DFT results

* zinc-blende BP in F-43m: PBE+D3(BJ) volume per atom 11.4 Å³ per atom; vs expt.: volume = 11.77 Å³/atom (diffraction)
* Nb₂CoGaS₂ in Pm: DFT-PBE volume per atom 15.5 Å³ per atom
* RbPb₂Cl₅ in I4/mcm, under 3 GPa pressure: PET-OMAD-S (machine-learned potential) volume per atom 24.7 Å³ per atom
* ScGaAl2O6 in R3: MACE-MPA-0 (machine-learned potential) volume per atom 9.8 Å³ per atom